First-principles data

- YTaMo2W2 (space group Imm2): MACE-MPA-0 (machine-learned potential) formation enthalpy 0.10 eV per atom
- WN2 (space group P63/mmc), (11-20) surface, 5.8 Å film: DFT-PBE (remark: doubtful: it includes the strain energy of another functional's geometry) surface formation energy 3.38 J m⁻²
- β-Ga2O3 (space group C2/m), (100) surface, 11.8 Å film: PBE+D3(BJ) (remark: doubtful: it includes the strain energy of another functional's geometry) surface formation energy 0.78 J m⁻²
- LaFeSi (space group P4/nmm), (100) surface, 8.1 Å film: DFT-PBEsol electron work function 3.27 eV; vs measured: LaFeSi (P4/nmm): work function 3.2 eV (powder)